First-principles data

When Sc<sub>2</sub>In<sub>2</sub>AlN<sub>5</sub> (scandium indium aluminum nitride) (space group R3m, #160) is calculated with vdW-DF, the theoretical lowest direct band-gap energy E<sub>dir</sub> is 1.835 eV.

Measurements on SrCl2 (Fm-3m) find a band gap of 7.5 eV. We ran PBEsol on SrCl<sub>2</sub> (strontium chloride) (space group P4<sub>2</sub>/mnm, #136) and found that its theoretical lowest direct band-gap energy E<sub>dir</sub> is 5.238 eV.

When CdYAsSe (space group R3m, #160) is calculated with HSE06, the theoretical lowest direct band-gap energy E<sub>dir</sub> is 2.359 eV.

We ran LDA on WOCl4 (space group I4) (-0.5% biaxial strain in the (001) plane) and found that its theoretical lowest direct band-gap energy E<sub>dir</sub> is 1.902 eV.

We ran r2SCAN on Li<sub>2</sub>SiS<sub>3</sub> (space group Cmc2<sub>1</sub>, #36) and found that its theoretical lowest direct band-gap energy E<sub>dir</sub> is 3.684 eV.

When CaSe<sub>2</sub> (calcium selenide) (space group I4/mcm, #140) is calculated with r2SCAN, the theoretical lowest direct band-gap energy E<sub>dir</sub> is 1.972 eV.

In the lab, SnO2 (P42/mnm) shows a band gap of 3.5 eV (n-type electrode). When SnO<sub>2</sub> (tin oxide) (space group I4/m, #87) (on the lattice of PbO2) is calculated with HSE06, the theoretical lowest direct band-gap energy E<sub>dir</sub> is 2.739 eV.

We ran DD-PBE0 on SrPbCl2I2 (space group P-1) and found that its theoretical lowest direct band-gap energy E<sub>dir</sub> is 4.613 eV.

We ran r2SCAN0 on CdInPS (space group R3m, #160) and found that its theoretical lowest direct band-gap energy E<sub>dir</sub> is 2.547 eV.

When Sr2CaO3 (space group P-3m1) (+1% biaxial strain in the (0001) plane) is calculated with M06, the theoretical lowest direct band-gap energy E<sub>dir</sub> is 5.795 eV.

When GePTe3 (space group R-3) is calculated with r2SCAN+D3(BJ) (remark: doubtful: it relaxed to a cell whose proportions differ from the given one's by over 8%), the theoretical lowest direct band-gap energy E<sub>dir</sub> is 0.701 eV.

Measurements on unstrained Bi0.5Na0.5TiO3 (rhombohedral perovskite, R3c) find a band gap of 3.3 eV. We ran r2SCAN on NaBiTi<sub>2</sub>O<sub>6</sub> (sodium bismuth titanium oxide) (space group Imm2, #44) (on the lattice of NaBiHf2O6) and found that its theoretical lowest direct band-gap energy E<sub>dir</sub> is 3.085 eV.

When Cd<sub>4</sub>ZnS<sub>2</sub>Se<sub>3</sub> (space group Imm2, #44) is calculated with r2SCAN+SOC, the theoretical lowest direct band-gap energy E<sub>dir</sub> is 1.198 eV.

We ran TPSS on BeCN2 (space group I-4m2) (at 2.5 GPa) and found that its theoretical lowest direct band-gap energy E<sub>dir</sub> is 4.213 eV.

When Cd<sub>3</sub>Hg<sub>2</sub>SeTe<sub>4</sub> (space group R3m, #160) is calculated with HSE06, the theoretical lowest direct band-gap energy E<sub>dir</sub> is 0.620 eV and the directional harmonic mean hole mass ⟨1/m<sub>h</sub>*⟩⁻¹ is 0.128 m0.

We ran GLLB-SC on AlB<sub>2</sub>N<sub>3</sub> (space group Imm2, #44) (at 20 GPa) and found that its theoretical lowest direct band-gap energy E<sub>dir</sub> is 5.598 eV.